{"formula": "scandium orthoaluminate", "sg": "#155", "case": "R3 site ordering, fraction of unlike pairs = 43%", "xc": "SevenNet-l3i5+D3(BJ) (machine-learned potential)", "E − E(R3c ordering) [meV/atom]": 50.47}
{"formula": "AgAsBr₄", "sg": "#12", "xc": "DFT-HSE06", "calculated minimum direct band gap [eV]": 2.143}
{"formula": "zinc-blende GaN", "sg": "F-43m", "xc": "DFT-PBEsol", "cell volume per atom [A^3/atom]": 11.4, "experiment": "GaN (P63mc): volume = 11.52 Å³/atom (diffraction)"}
{"formula": "ordered Si₀.₅Ge₀.₅O₂", "sg": "#65", "case": "(001) in-plane biaxial strain of -2.25%", "xc": "DFT-PBEsol", "maximum first-shell O–neighbour separation r_max [Å]": 1.872, "strain along the (001) plane normal [%]": 1.409}